## hexagonal LaMg₃Ag₂ (space group P6/mmm, no. 191)
DFT (r2SCAN) results
density: 5.11 g/cm³
energy above competing phases: 0 meV/atom
cohesive energy: 2.70 eV/atom
states at Fermi level: 0.66 per eV per atom

## orthorhombic ScZr₂N₃ (space group Immm, no. 71), (103) facet
DFT (r2SCAN) results
remark: on (103), next to N and Zr
barrier to splitting adsorbed H2 in r2SCAN: 0.65 eV
barrier to splitting gaseous H2 in r2SCAN: 0.541 eV
energy of H2's fragments side by side in r2SCAN: 0.30 eV
transition-state energy for splitting H2 in r2SCAN: 0.54 eV

## orthorhombic ordered CsSe₀.₅S₀.₅ (space group Imm2, no. 44), (110) facet
DFT (r2SCAN) results
surface energy: 0.16 J/m²

## tetragonal Ni₈Zn (space group I4/mmm, no. 139)
r2SCAN+rVV10 results
bulk modulus: 216 GPa

## monoclinic Ca₂CrMoO₆ (space group C2/m, no. 12)
r2SCAN+U results
largest atomic moment: 2.33 μB
magnetisation: 0.00 T
lead of parallel spins over the best other order: -71 meV per magnetic atom

## rhombohedral AuScS₂ (space group R3̄m, no. 166)
hybrid DFT (HSE06) results
theoretical band gap: 2.21 eV

## RuB2 (space group Pmmn)
DFT (r2SCAN) results
formation energy: -0.31 eV per atom

## orthorhombic TbY₂Ni (space group Pnma, no. 62)
DFT (r2SCAN) results
shear modulus: 19 GPa
Young's modulus: 50 GPa

## rhombohedral Ca₇GeTa₁₂O₃₈ (space group R3, no. 146), (011̄2) facet
DFT (r2SCAN) results
surface energy: 0.92 J/m²

## monoclinic PdSi₁₅B₈P₈ (space group C2, no. 5)
DFT (r2SCAN) results
volume: 15.3 Å³ per atom

## orthorhombic AgInS₂, interstitial hydrogen atom
r2SCAN, against HSE06's band edges results
formation energy of interstitial H⁺ at the valence-band top: 0.17 eV

## tetragonal Sc₄FeAl₃ (space group P4/mmm, no. 123)
DFT (r2SCAN) results
shear modulus: 34 GPa
Young's modulus: 89 GPa

## tetragonal Sc₄GeS₃ (space group I4/mmm, no. 139), (100) facet
DFT (r2SCAN) results
remark: on (100), N next to Sc, H to Ge and Sc
barrier to splitting adsorbed NH3 in r2SCAN: 1.20 eV
barrier to splitting gaseous NH3 in r2SCAN: 0.29 eV
energy of NH3's fragments side by side in r2SCAN: -0.10 eV
transition-state energy for splitting NH3 in r2SCAN: 0.29 eV

## hexagonal AlHf₄N₃ (space group P6₃/mmc, no. 194)
DFT (r2SCAN) results
volume: 13.6 Å³ per atom

## tetragonal Ga₂SnTe (space group I4̄2d, no. 122)
hybrid DFT (HSE06) results
theoretical band gap: 0.57 eV

## C49 ZrSi₂, (131) facet
DFT (r2SCAN) results
surface energy: 1.62 J/m²

## orthorhombic Rb₂SiAs₂ (space group Ibam, no. 72), (130) facet
DFT (r2SCAN) results
surface energy: 0.21 J/m²

## rhombohedral Sr₄Te₃ (space group R3̄m, no. 166), (011̄5) facet
vdW-DF3-opt2 results
work function: 2.83 eV

## trigonal Rb₂Ga₄O₇ (space group P3̄1m, no. 162)
DFT (r2SCAN) results
volume: 12.3 Å³ per atom

## trigonal Ba₃MgTaNbO₉ (space group P3m1, no. 156)
DFT (r2SCAN) results
net magnetic moment: 0.00 μB per atom

## La4NiSi5O18 (space group Pm)
DFT (r2SCAN) results
formation energy: -3.04 eV per atom

## BaSrV4N8 (space group P-31m)
hybrid DFT (HSE06) results
theoretical band gap: 2.27 eV

## tetragonal Sr₅Bi₃O (space group I4/mcm, no. 140)
DFT (r2SCAN) results
largest atomic moment: 0.21 μB
magnetisation: 0.00 T
lead of parallel spins over the best other order: -7 meV per magnetic atom

## hexagonal AgZnPO₄ (space group P6₃, no. 173), (101̄0) facet
DFT (r2SCAN) results
ionization potential: 6.18 eV

## Pb3O4 (space group P42/mbc)
DFT (r2SCAN) results
volume: 18.8 Å³ per atom
experiment: volume 18.20 Å³/atom (293 K, diffraction)

## tetragonal Sr₅Bi₃N (space group I4/mcm, no. 140)
r2SCAN+rVV10 results
density: 5.95 g/cm³
energy above competing phases: 42 meV/atom
cohesive energy: 3.50 eV/atom

## monoclinic Y₂O₂(O₂) (space group C2/m, no. 12)
a search for surface states (r2SCAN) results
remark: may differ on a face or cut of like energy
theoretical reach of empty surface states into the gap: 0.04 eV
theoretical reach of filled surface states into the gap: 0.52 eV
theoretical part of the gap that surface states fill: 0.56 eV

## tetragonal HgGeSb₂ (space group I4̄2d, no. 122)
r2SCAN+rVV10 results
shear modulus: 24 GPa
Young's modulus: 62 GPa

## rhombohedral Sr₂Pb(AsO₄)₂ (space group R3̄m, no. 166), (112̄3) facet
DFT-PBEsol results
surface energy: 0.59 J/m²

## tetragonal Ba₂₄Si₇O₃₆(PO₄) (space group I4̄m2, no. 119)
r2SCAN0 results
volume: 16.5 Å³ per atom

## monoclinic TmCuW₂O₈ (space group P2/c, no. 13)
DFT (r2SCAN) results
remark: 4f levels left out
theoretical band gap: 1.08 eV

## Ag3Sb (space group Pmmn), (012) surface
DFT (r2SCAN) results
surface energy: 0.56 J/m²